In$_{3}$GaP$_{4}$ (No. 8) by PBE → volume 25.0 Å³/atom
GaN, +0.75% biaxial strain in the (0001) plane by PET-OMat-S (machine-learned potential) → volume 11.9 Å³/atom [observed: unstrained GaN (P63mc): volume = 11.52 Å³/atom (diffraction)]
In$_{2}$PAs (No. 156), -1.5% uniaxial strain along [0001] by PET-OMat-S (machine-learned potential) → volume 27.8 Å³/atom
cubic CsPbBr$_{3}$ (No. 221) by LDA → volume 38.6 Å³/atom [observed: volume = 40.45 Å³/atom (diffraction)]
VMoSSe3 (P3m1) by LDA (remark: doubtful) → volume 18.3 Å³/atom
SrLaFeTiO$_{6}$ (No. 216), -0.75% uniaxial strain along [111] by PBEsol → volume 11.1 Å³/atom
Ge$_{2}$C (No. 156) by PBEsol → volume 14.9 Å³/atom
W2SeTe3 (P-6m2), P3m1 order with 0% unlike pairs by rVV10 → volume 25.2 Å³/atom